Calculated properties

## Zn4S3Te (space group Cm)
DFT (PBEsol) results
theoretical E<sub>gap</sub>: 0.84 eV

## antifluorite lithium oxide
PBEsol+D3(BJ) results
theoretical E<sub>gap</sub>: 4.97 eV
observed: optical gap = 6.6 eV (optical absorption)

## VTa<sub>3</sub>O<sub>10</sub> (space group #1)
DFT (PBEsol) results
B<sub>0</sub>: 126 GPa

## Mg2ZrTaN4 (space group P2/m)
r2SCAN meta-GGA results
theoretical E<sub>gap</sub>: 0.00 eV

## GaAl<sub>2</sub>Zr<sub>6</sub>C<sub>3</sub> (space group #12), -3% isotropic strain within the (001) plane
DFT (PBEsol) results
softest optical mode frequency at q = 0 (negative if unstable): 98.96 cm^-1

## AlGa<sub>3</sub>N<sub>4</sub> (space group #38), uniaxially strained by -1.5% along [001]
r2SCAN meta-GGA results
mean atomic volume: 11.1 Å^3/atom

## GaZn<sub>2</sub>Co<sub>6</sub>V<sub>3</sub> (space group #71)
r2SCAN meta-GGA results
enthalpy of formation: -0.20 eV atom⁻¹

## SiGeO<sub>4</sub> (space group #1), -0.5% isotropic strain within the (100) plane
MACE-MPA-0 (machine-learned potential) results
ΔE vs. the undeformed cell: 0.188 meV/atom
average in-plane stress (σ<sub>xx</sub> + σ<sub>yy</sub>)/2 (tensile > 0): -0.427 GPa

## InLuKCsCl<sub>6</sub> (space group #146), at the lattice parameters of CsKScInCl<sub>6</sub>
r2SCAN meta-GGA results
remark: without LO-TO splitting
highest optical phonon frequency at Γ: 282 cm^-1

## InMg<sub>5</sub>Si (space group #123)
SevenNet-0 (machine-learned potential) results
remark: without LO-TO splitting
highest optical phonon frequency at Γ: 241 cm^-1

## L12 Ni<sub>3</sub>V
PET-OMat-S (machine-learned potential) results
ω<sub>max</sub>(Γ) of the simulation cell: 273.0 cm^-1

## Hf3Al2B4 (space group R32), +1.6% uniaxial strain along [1-100]
PET-OMAD-S (machine-learned potential) results
mean atomic volume: 12.3 Å^3/atom

## Li2PdIn (space group F-43m)
DFT-LDA results
D(E) averaged from about 0.2 eV below to about 0.2 eV above E<sub>F</sub>: 0.361 states/eV per atom
average Fermi velocity: 8.979 10⁵ m/s

## zincblende boron nitride, uniaxially strained by +2.4% along [001]
r2SCAN meta-GGA results
ρ: 3.439 g/cm³
average nearest-neighbor distance ⟨d<sub>NN</sub>⟩: 1.573 angstrom
shortest B–neighbor distance in the first coordination shell: 1.573 angstrom
first-shell B bond distance (max.): 1.573 angstrom
avg. transverse strain ε<sub>T</sub>: -0.388 %
observed: unstrained BN (cubic, F-43m): density = 3.49 g/cm³ (polycrystal, compact pressed at 2440 C, no residual graphitic BN, water immersion)

## Ni2CuGa (space group I-4m2)
PET-OMat-S (machine-learned potential) results
remark: without LO-TO splitting
highest optical phonon frequency at Γ: 258 cm^-1

## Al<sub>3</sub>Mo<sub>4</sub>Ti (space group #139)
EAM (force field) results
remark: doubtful: the cell is unstable against strain in DFT
second-order elastic constant C<sub>44</sub>: 42.21 GPa
ν<sub>VRH</sub>: 0.377

## Mo<sub>4</sub>W<sub>3</sub>Ta (space group #47), at the lattice parameters of TaV<sub>3</sub>Mo<sub>4</sub>
HISS results
remark: doubtful
D(E) averaged from about 0.2 eV below to about 0.2 eV above E<sub>F</sub>: 0.389 states/eV per atom

## PtGe (space group P213)
DFT (PBEsol) results
enthalpy of formation: -0.33 eV atom⁻¹
observed: PtGe (Pnma): formation enthalpy = -91 kJ/mol (by direct synthesis calorimetry)

## Cd<sub>2</sub>MgS<sub>3</sub> (space group #156), (0001) plane strained biaxially by -3%, remaining dimensions unchanged
DFT-LDA results
ΔE vs. the undeformed cell: 21.50 meV/atom
average in-plane stress (σ<sub>xx</sub> + σ<sub>yy</sub>)/2 (tensile > 0): -5.222 GPa

## W3SiGe5 (space group C2), +1.8% shear strain between [001] and [010]
r2SCAN meta-GGA results
ΔE vs. the undeformed cell: 1.628 meV/atom
shear stress τ: 1.962 GPa

## Ag2CaGe2Y (space group P-3m1)
HSE06 hybrid DFT results
mean atomic volume: 22.0 Å^3/atom

## WTa<sub>5</sub> (space group #164), under 16 GPa
HSE06 hybrid DFT results
remark: without LO-TO splitting
highest optical phonon frequency at Γ: 197 cm^-1

## ZnPd2Cu (space group Fm-3m), +1.6% biaxial strain in the (110) plane, other dimensions held
CHGNet 0.3.0 (machine-learned potential) results
softest optical mode frequency at q = 0 (negative if unstable): 93.85 cm^-1

## SnZrBa<sub>4</sub>O<sub>8</sub> (space group #65)
PET-OMat-S (machine-learned potential) results
Voigt–Reuss–Hill shear modulus: 51.08 GPa
Young's modulus (Voigt–Reuss–Hill average): 131.0 GPa
ω<sub>max</sub>(Γ) of the simulation cell: 704.6 cm^-1
ν<sub>VRH</sub>: 0.282
longitudinal sound velocity v<sub>l</sub> (polycrystalline): 5.247 km/s
transverse wave speed c<sub>T</sub> in a polycrystalline solid: 2.889 km/s

## ZnAsS (space group #31)
DFT-LDA results
theoretical E<sub>gap</sub>: 0.00 eV

## TaTiLaO<sub>6</sub> (space group #163), -0.5% isotropic strain within the (0001) plane
PET-OMAD-S (machine-learned potential) results
ΔE vs. the undeformed cell: 0.520 meV/atom
average in-plane stress (σ<sub>xx</sub> + σ<sub>yy</sub>)/2 (tensile > 0): -1.276 GPa

## Ni<sub>2</sub>HfLaGe<sub>2</sub> (space group #164), at the lattice parameters of LaTiNi<sub>2</sub>Ge<sub>2</sub>
DFT (PBEsol) results
D(E) averaged from about 0.2 eV below to about 0.2 eV above E<sub>F</sub>: 0.551 states/eV per atom
direction-averaged Drude plasma frequency: 3.434 eV
Drude ħω_p (ab-plane component): 3.263 eV
ħω_p,c: 3.752 eV
ρ × λ (directional average): 17.04 10⁻¹⁶ Ω m²
ρλ figure of merit for basal-plane transport: 18.91 10⁻¹⁶ Ω m²

## InMg<sub>3</sub>Ni<sub>2</sub>Rh<sub>2</sub> (space group #69), +3% isotropic strain within the (100) plane
r2SCAN meta-GGA results
softest optical mode frequency at q = 0 (negative if unstable): 64.68 cm^-1

## BaZnO<sub>2</sub> (barium zincate) (space group #63), +2% isotropic strain within the (010) plane
rigid-ion Morse (force field) results
mean atomic volume: 15.8 Å^3/atom
observed: unstrained BaZnO2 (P3121): volume = 16.84 Å³/atom (diffraction)

## IrNiSn4 (space group P4/mmm), on the lattice of CoNiSn4
DFT (PBEsol) results
theoretical E<sub>gap</sub>: 0.00 eV

## chalcopyrite AgGaS2 (space group I-42d), -4.5% biaxial strain in the (001) plane
r2SCAN meta-GGA results
theoretical E<sub>gap</sub>: 1.56 eV
observed: unstrained AgGaS2 (I-42d): band gap = 2.76 eV (298 K)

## CdPt<sub>2</sub>Ba (space group #166)
HSE06 hybrid DFT results
Debye characteristic temperature from elastic data: 176.9 K